compound; space group; method; average volume per atom [A^3/atom]; expt.
triclinic KAg₁₅Al₁₆Te₈Se₂₄; P1; HSEsol; 25.6; -
rhombohedral Hf₄TiN₅; R3̄m; r²SCAN; 11.2; -
durangite (NaAl(AsO₄)F); -; r2SCAN+rVV10; 10.9; volume = 10.93 Å³/atom (diffraction)
orthorhombic BaIrZn₂; Cmcm; r²SCAN; 23.0; -
rhombohedral KDyTe₂; R3̄m; r²SCAN; 35.5; -
MgAl(HAsO4)(AsO4)·2H2O; P21; r2SCAN+rVV10; 10.3; -
hexagonal Zr₃Ga₃C₅; P6₃/mmc; r²SCAN; 12.6; -
tetragonal LaOTeSe₂; P4/nmm; r2SCAN+rVV10; 23.6; -